DFT results

Q: What does PET-MAD-S 1.6 (machine-learned potential) give for monoclinic In3Al2N3P2 in Cm?
A: The shear modulus (Hill average) is 54.30 GPa, the Young's modulus (Hill average) is 140.4 GPa, the Poisson's ratio (Hill average) is 0.293, the Vickers hardness (empirical estimate) is 8.199 GPa, the longitudinal speed of sound in a polycrystal is 6.090 km/s and the transverse speed of sound in a polycrystal is 3.294 km/s.

Q: What does DFT-PBEsol give for Li_{Cu} (site 2 of 3) in tetragonal Pd4NiCu3 in P4/mmm (1/12 substitution)?
A: The substitution energy is -0.66 eV.

Q: What does DFT-r2SCAN give for rhombohedral Pt6Zn8Al in R-3?
A: The formation energy is -0.53 eV/atom.

Q: What does DFT-r2SCAN give for the (001) surface of CsRb4Br5 in I4/mmm (17.3 Å film)?
A: The surface energy is 0.12 J/m2.

Q: What does SevenNet-0+D3(BJ) (machine-learned potential) give for a sheet of HfSnS4 in P21/m (2 layers)?
A: The cleavage energy is 0.36 J/m2.

Q: What does DFT-HSE06 give for P_{N} in monoclinic LiBeN in P21/c (1/16 substitution)?
A: The calculated widest gap near the Fermi level is 3.377 eV and the calculated gap between filled and empty levels is 3.377 eV.

Q: What does BEEF-vdW give for α-Zn3P2 in P42/nmc?
A: The calculated widest gap near the Fermi level is 0.398 eV and the calculated gap between filled and empty levels is 0.398 eV.
In experiments on Zn3P2 (P42/nmc), the band gap is 1.5 eV.

Task: estimate the r2SCAN+D3(BJ)-ATM result for the (10-10) surface of Sc2Zn2O5 in P-3m1 (8.3 Å film).
Answer: surface energy 1.51 J/m2

Task: estimate the DFT-HSE06 result for Zn_{Ge} in cubic Sc4Ir7Ge6 in Im-3m (1/12 substitution).
Answer: density of states within about 0.4 eV of the Fermi level 0.324 states/eV per atom

Task: estimate the DFT-HSE06 result for orthorhombic Sr2Sn (001) in Pnma (20.0 Å slab).
Answer: calculated smallest direct gap 0.405 eV

Task: estimate the DFT-r2SCAN result for the (100) surface of MgTl2SiTe4 in I-42m (12.5 Å film).
Answer: surface energy 0.18 J/m2

Task: estimate the DFT-r2SCAN result for Ni4AuZn3 in Pmma.
Answer: density of states within about 0.4 eV of the Fermi level 0.579 states/eV per atom

Q: What does DFT (LDA) give for cubic Mo6NiRh in Pm-3?
A: The density of states within about 0.4 eV of the Fermi level is 1.139 states/eV per atom and the energy of mixing from Mo3Rh and Mo3Ni in the Pm-3n structure is 6.923 meV/atom.

Q: What does DFT-PBEsol give for V_{O} (q = 0) (site 2 of 3) in rhombohedral LaFe3B4O12 in R32 (supercell of 40 atoms) (remark: not the ground state)?
A: The calculated widest gap near the Fermi level is 0.292 eV and the calculated gap between filled and empty levels is 0.000 eV.

Q: What does DFT-r2SCAN give for LiRhS2 in P-3m1?
A: The shear modulus (Hill average) is 42.45 GPa, the Young's modulus (Hill average) is 107.4 GPa, the elastic constant C11 is 180.8 GPa, the elastic constant C12 is 59.83 GPa, the elastic constant C13 is 40.40 GPa and the elastic constant C33 is 90.56 GPa.

Task: estimate the BEEF-vdW result for N_{O} (3-fold site) in monoclinic LuBiO4 in C2/c (1/16 substitution) (remark: doubtful: it includes the strain energy of another functional's geometry).
Answer: substitution energy 4.67 eV

Q: What does DFT-r2SCAN give for orthorhombic Ti15In6BiAs2 in Fmmm?
A: The mean distance from As to its 12 nearest neighbours is 2.842 Å.

Task: estimate the r2SCAN+rVV10 result for orthorhombic MnTeMoO6 in P21212 (remark: not the ground state).
Answer: magnetic moment 0.56 μB/atom

Q: What does MACE-MPA-0 (machine-learned potential) give for Sb_{S} (site 3 of 3) in orthorhombic Pb6S5Se in Pmmm (1/10 substitution)?
A: The substitution energy is 1.63 eV.

Task: estimate the DFT-PBEsol result for hexagonal NbNi2 in P63/mmc.
Answer: volume 12.5 Å³/atom

Task: estimate the DFT-r2SCAN result for Ba2Mg3Al in R-3m.
Answer: density of states within about 0.4 eV of the Fermi level 0.760 states/eV per atom

Q: What does DFT-r2SCAN give for scheelite-type SrZnF4?
A: The volume is 14.4 Å³/atom.
Measurements on it find a volume of 14.42 Å³/atom (diffraction).

Task: estimate the MACE-MPA-0 (machine-learned potential) result for Mg_{Zn} (site 1 of 3) in rhombohedral Cd3HgZn3Te7 in R3m (1/9 substitution).
Answer: substitution energy -0.85 eV

Q: What does DFT-r2SCAN give for V_{Ti} (q = 0) (site 1 of 3) in trigonal HfTi3Al2C2 in P3m1 (supercell size: 32 atoms, reference: pure elements)?
A: The formation energy is 6.09 eV.